Computed values

With r2SCAN meta-GGA, we obtain for Mn2CoAl in F-43m, No. 216 a theoretical band-gap energy of 0.00 eV.

Calculations on ordered ZrTe0.5Se0.5 in Pmc2_1, No. 26 with LAK yield a theoretical band-gap energy of 0.00 eV.

As measured, CuGaS2 (I-42d) has a band gap of 2.4 eV (chalcopyrite). Calculations on chalcopyrite copper gallium disulfide in I-42d, No. 122 with BEEF-vdW yield a theoretical band-gap energy of 0.73 eV.

Calculations on Zn2Cd2SSeTe2 in P-4 (2 + 2 superlattice) with M11 yield a theoretical band-gap energy of 6.33 eV.